{"formula": "TlUF₆", "sg": "R3̄", "xc": "GGA-PBEsol", "density [g/cm³]": 6.689, "mean distance to the nearest neighbour [Å]": 2.181, "lattice constant a [Å]": 7.746, "lattice constant c [Å]": 7.976, "mean distance from the Tl site to its 12 nearest neighbours [Å]": 3.064}
{"formula": "ordered Mn₂Ga₀.₅Al₀.₅", "sg": "Cmmm", "xc": "SCAN", "remark": "doubtful: it includes the strain energy of another functional's geometry", "formation energy [eV/atom]": -0.01}
{"formula": "LaCoO3", "sg": "R-3c", "case": "-1% biaxial strain in the (0001) plane", "xc": "r²SCAN", "strain normal to the (0001) plane [%]": 0.810}
{"formula": "LuGaSn₂", "sg": "P4/nmm", "xc": "HISS", "volume [Å³/atom]": 22.8}
{"formula": "H2Ca2O3", "sg": "P-3m1", "xc": "rev-vdW-DF2+SOC", "calculated smallest direct gap [eV]": 3.812}
{"formula": "Al₅PAs₂Sb₂", "sg": "I4̄m2", "xc": "HSEsol", "calculated smallest direct gap [eV]": 1.438, "hole mass (harmonic mean over directions) [m_e]": 0.242}
{"formula": "Ba₃TaO₆", "sg": "C2/m", "xc": "r²SCAN", "density of states within about 0.2 eV of the Fermi level [states/eV per atom]": 1.110}
{"formula": "AuSn", "sg": "P21/m", "xc": "GGA-PBEsol", "density of states within about 0.2 eV of the Fermi level [states/eV per atom]": 0.407, "mean Fermi velocity [10⁵ m/s]": 9.593}
{"formula": "Ta₂Ga₃", "sg": "P1̄", "xc": "r²SCAN", "density [g/cm³]": 11.63, "mean distance to the nearest neighbour [Å]": 2.714, "lattice constant a [Å]": 3.647, "lattice constant b [Å]": 5.018, "lattice constant c [Å]": 5.134, "mean distance from the Ta site to its 9 nearest neighbours [Å]": 2.798}
{"formula": "Cd₃Al₂P₄", "sg": "C2/c", "xc": "AM05", "remark": "doubtful", "electron effective mass [m_e]": 0.33}
{"formula": "Ta3Os", "sg": "Pm-3n", "case": "-1.5% uniaxial strain along [110]", "xc": "GGA-PBEsol", "volume [Å³/atom]": 16.6}
{"formula": "CaMg₅GaSn", "sg": "C2/c", "xc": "LDA", "density of states within about 0.4 eV of the Fermi level [states/eV per atom]": 0.332}
{"formula": "CuGa₂AsSe₂", "sg": "I4̄m2", "xc": "PET-MAD-S 1.6 (machine-learned potential)", "volume [Å³/atom]": 22.3}
{"formula": "Cd₈S₅Se₂Te", "sg": "P3m1", "xc": "r²SCAN", "formation energy [eV/atom]": -0.73}
{"formula": "ordered ZnP₀.₅As₁.₅", "sg": "Cmc2₁", "xc": "r²SCAN", "remark": "doubtful", "formation energy [eV/atom]": -0.15}
{"formula": "UPdGe", "sg": "P6̄2m", "xc": "GGA-PBEsol", "volume [Å³/atom]": 18.8}
{"formula": "Ag₂CrSe₂F", "sg": "Pmmn", "case": "no spin", "xc": "AM05", "density of states within about 0.4 eV of the Fermi level [states/eV per atom]": 0.807}
{"formula": "PtInSi", "sg": "P4/nmm", "xc": "HSE06", "calculated band gap [eV]": 0.00}
{"formula": "Sc₂V₂O₇", "sg": "C2/m", "case": "spins alternating (110) planes", "xc": "r²SCAN", "magnetic moment [μB/atom]": 0.00}
{"formula": "Li₆TaBiO₈", "sg": "Fmm2", "case": "-3% uniaxial strain along [010]", "xc": "GGA-PBEsol", "remark": "doubtful", "hole mass (harmonic mean over directions) [m_e]": 2.478}
{"formula": "LuFeNO", "sg": "P4/mmm", "xc": "HSE06", "lowest optical phonon at the zone centre (negative if imaginary) [cm⁻¹]": 83.93}
{"formula": "magnesium pyrovanadate", "sg": "C2/m", "experiment": "Mg2V2O7 (P-1): formation enthalpy -2835 kJ/mol (298 K, Kubaschewski's thermochemical tables)", "xc": "optB88-vdW", "formation energy [eV/atom]": -2.97}
{"formula": "SnSTe", "sg": "R3̄m", "xc": "LDA", "formation energy [eV/atom]": -0.24}
{"formula": "Ta₂Ru", "sg": "C2/m", "xc": "TM", "density of states within about 0.2 eV of the Fermi level [states/eV per atom]": 0.679}